Computed values

CsKBe2Br6 (Cm); PBEsol; volume per atom 31 Å³/atom
trigonal ordered Mg<sub>0.5</sub>Cd<sub>0.25</sub>Zn<sub>0.25</sub>Te (No. 156); r2SCAN; volume per atom 33 Å³/atom
rhombohedral Pb<sub>2</sub>SbBr (No. 166); PET-OMAD-S (machine-learned potential); volume per atom 32 Å³/atom
tetragonal LaCo<sub>2</sub>SiGe (No. 107); PBEsol (remark: doubtful: it relaxed to a cell whose proportions differ from the given one's by over 8%); volume per atom 16 Å³/atom
hexagonal NaPt<sub>3</sub>B (No. 191); HSE06; volume per atom 15 Å³/atom; vs observed: volume 14.67 Å³/atom (diffraction)
AgHg2BSe4 (I-4), +1.6% biaxial strain in the (001) plane; optPBE-vdW; volume per atom 26 Å³/atom
BAl3P2Sb2 (Cm); HSE06; volume per atom 22 Å³/atom
orthorhombic CsGeBr<sub>3</sub> (cesium germanium tribromide) (No. 62); HSE06; volume per atom 36 Å³/atom
Fr3CsAt4 (Im-3m); SCAN+rVV10; volume per atom 52 Å³/atom
orthorhombic SrVNO<sub>2</sub> (No. 46); PET-OMAD-S (machine-learned potential) (remark: doubtful: it relaxed to a cell whose proportions differ from the given one's by over 8%); volume per atom 11 Å³/atom
hexagonal ordered AuZn<sub>2</sub>Ge<sub>0.5</sub>Si<sub>0.5</sub> (No. 187); PBEsol; volume per atom 17 Å³/atom
PtPd5 (P-6m2); r2SCAN; volume per atom 15 Å³/atom
tetragonal HfGa<sub>2</sub>Al (No. 139); PET-OMat-S (machine-learned potential); volume per atom 17 Å³/atom
LaGa2Si2 (P-3m1); r2SCAN+rVV10; volume per atom 22 Å³/atom
rhombohedral Sc<sub>5</sub>Y<sub>3</sub>N<sub>8</sub> (No. 166); r2SCAN; volume per atom 13 Å³/atom
orthorhombic Sc<sub>2</sub>Co<sub>2</sub>MnCuGe<sub>4</sub> (No. 21); PBEsol; volume per atom 15 Å³/atom